With PET-OMat-S+D3(BJ) (machine-learned potential), we obtain for ordered CaTe₀.₂₅Se₀.₇₅ (R-3m) a volume of 26.7 Å³ per atom.

Calculations on scandium cobalt carbide (ScCoC₂) (Amm2) with PBEsol yield a volume of 10.2 Å³ per atom.

With LDA, we obtain for vanadium molybdenum oxide (V₂MoO₈) (Cmm2) ((001) biaxial strain, ε = -2%) (remark: doubtful: it relaxed to a cell whose proportions differ from the given one's by over 8%) a volume of 12.1 Å³ per atom. Measurements on unstrained V2MoO8 (Cmm2) find a volume of 13.18 Å³/atom (diffraction).

Calculations on BaCdIn₃ intermetallic (I-4m2) (+1% uniaxial deformation along [100]) with PET-MAD-S 1.6 (machine-learned potential) yield a volume of 29.5 Å³ per atom.

With Stillinger-Weber (force field), we obtain for ordered Cd₀.₇₅Hg₀.₂₅Se (R3m) a volume of 27.8 Å³ per atom.

With r2SCAN, we obtain for Al₃AsSb₂ (P3m1) ((0001) biaxial strain, ε = -0.8%) a volume of 26.9 Å³ per atom.

With r2SCAN, we obtain for WC-type ZrS (P-6m2) (-2% biaxial strain in the (10-10) plane) a volume of 17.5 Å³ per atom. As measured, unstrained ZrS (P4/nmm) has a volume of 19.88 Å³/atom (diffraction).

Calculations on ordered Sc₀.₈In₀.₂N (Immm) with r2SCAN yield a volume of 11.6 Å³ per atom.

Calculations on ramsdellite titania (Pnma) (under 20 GPa pressure) with r2SCAN+rVV10 yield a volume of 8.7 Å³ per atom. In the lab, TiO2 (Pnma) at ambient pressure shows a volume of 11.43 Å³/atom (diffraction).

Calculations on Y₃Sb₂S (P-3m1) with r2SCAN+SOC yield a volume of 26.8 Å³ per atom.

Calculations on L12 Pt₃In (Pm-3m) with r2SCAN+SOC yield a volume of 16.2 Å³ per atom. In experiments on it, the volume is 15.86 Å³/atom (diffraction).

Calculations on silver thallium iodide (AgTlI₂) (I4/mcm) with HSE06 yield a volume of 35.2 Å³ per atom. In experiments on AgTlI2 (I4/mcm), the volume is 33.30 Å³/atom (diffraction).

Calculations on ordered GaP₀.₂₅As₀.₂₅Sb₀.₅ (R3m) (under 6 GPa pressure) with HSE06 yield a volume of 23.3 Å³ per atom.

With HSE06, we obtain for Ta2NbAsP2 (Amm2) (-1% uniaxial strain along [001]) a volume of 16.1 Å³ per atom.

With HSE06, we obtain for LiAgPb2I6 (R3) (at 4 GPa) a volume of 33.1 Å³ per atom.

With rVV10, we obtain for TiMoS₃Se (P3m1) (+1.5% uniaxial deformation along [11-20]) a volume of 19.9 Å³ per atom.